Calculated properties

formula; space group; case; experimental value; functional; remark; result
Ru2RhAl intermetallic; P2/m, no. 10; under 5 GPa pressure; -; DFT-PBEsol; -; "lattice constant a 4.484 Å; lattice constant b 2.701 Å; lattice constant c 4.575 Å; density 10.41 g/cm³; mean distance to the nearest neighbour 2.617 Å; mean distance from the Al site to its 12 nearest neighbours 2.657 Å"
ordered Hf0.25Zr0.25Ti0.5Si; Pm, no. 6; +2.4% biaxial strain parallel to (001); -; DFT-PBEsol; -; volume 16.3 Å³ per atom
Pb2F2ClBr; P4mm, no. 99; -1.5% uniaxial deformation along [100]; -; PET-MAD-S 1.6 (machine-learned potential); -; volume 21.5 Å³ per atom
SbInSe2Te; R3m; -; -; SevenNet-0+D3(BJ) (machine-learned potential); -; bulk modulus 42 GPa
yttrium scandium indium nitride (YScInN3); P-3m1, no. 164; -; -; DFT-PBE; -; electron effective mass 0.31 electron masses
zincblende SnC; -; -; -; DFT-r2SCAN; -; volume 16.0 Å³ per atom
zirconium hafnium nitride (Zr2HfN3); Immm, no. 71; -; -; TPSS; doubtful: it includes the strain energy of another functional's geometry; formation energy -1.86 eV per atom
Li4Mg intermetallic; C2/m, no. 12; -; -; DFT-PBEsol; -; density of states within about 0.2 eV of the Fermi level 0.503 states/eV per atom
titanium nickel germanide (TiNiGe); Pnma, no. 62; under 3 GPa pressure; "TiNiGe (NiTiSi type, Pnma) at ambient pressure: density = 7.11 g/cm³ (293 K, X-ray density, X-ray diffraction); TiNiGe (Pnma): a = 6.244, b = 3.747, c = 7.147 Å (powder, experimental cell quoted from ICSD 53862, on the paper's own axes)"; DFT-PBEsol; -; "lattice constant a 6.134 Å; lattice constant b 3.685 Å; lattice constant c 7.040 Å; density 7.479 g/cm³; mean distance to the nearest neighbour 2.410 Å; shortest distance from Ni to its first shell of neighbours 2.329 Å"
2H delafossite AgInO2; -; -1% biaxial strain parallel to (0001); unstrained AgInO2 (3-layer polytype, R-3m): highest zone-centre phonon = 614 cm⁻¹ (powder, Raman); DFT-PBE; without LO-TO splitting; highest zone-center phonon 609 cm⁻¹
RuPtNi2; R-3m; -; -; PET-OMat-S (machine-learned potential); -; bulk modulus 228 GPa
ordered Ga0.75Al0.25N; Pm, no. 6; under 15 GPa pressure; -; DFT-PBEsol; -; electron effective mass 0.24 electron masses
Fe2RhCo intermetallic; Cmmm, no. 65; -; -; PW91; -; magnetic moment 2.09 μB per atom
rutile (TiO2); -; under 7.5 GPa pressure; -; DFT-PBEsol; -; enthalpy relative to the P21/c structure 33.25 meV/atom
scandium niobium silicide (ScNbSi2); Pmc2_1, no. 26; -0.5% biaxial strain parallel to (001); -; PET-OMat-S (machine-learned potential); -; volume 16.4 Å³ per atom
zirconium cobalt boride (Zr4Co2B); Fd-3m, no. 227; -; -; DFT-PBE; -; magnetic moment 0.00 μB per atom
cubic LiI; -; -; LiI (Fm-3m): highest zone-centre phonon = 144 cm⁻¹ (film, far-infrared transmission); DFT-r2SCAN; without LO-TO splitting; highest zone-center phonon 133 cm⁻¹
Cr2Tl intermetallic; I4/mmm, no. 139; -; -; DFT-PBEsol; -; "density of states within about 0.2 eV of the Fermi level 0.928 states/eV per atom; mean Fermi velocity 2.961 10⁵ m/s; shear modulus (Hill average) 71.18 GPa; Young's modulus (Hill average) 187.2 GPa; elastic constant C11 293.1 GPa; elastic constant C12 104.8 GPa"
ordered GaTe0.5Se0.5; P6_3mc, no. 186; -3% biaxial strain parallel to (0001); -; r²SCAN+rVV10; -; volume 26.3 Å³ per atom
RbBr; Fm-3m; on the lattice of RbI; unstrained RbBr (rocksalt, Fm-3m): band gap = 7.4 eV; HSE06@PBE; -; calculated band gap 4.94 eV
Ni3Cu3Sn2; Pmm2; -; -; DFT-PBE; -; longest distance from Cu to its first shell of neighbours 2.892 Å
HfSiO4; F-43m; -; HfSiO4 (I41/amd): volume = 10.73 Å³/atom (diffraction); PBE+rVV10L; -; volume 23.3 Å³ per atom
RuCo2NiSi8; P2/m; -3.6% biaxial strain in the (100) plane; -; WC; -; calculated band gap 0.00 eV
HfZr3O8; Pmm2; +1% biaxial strain in the (100) plane; -; PET-OMat-S (machine-learned potential); -; volume 11.6 Å³ per atom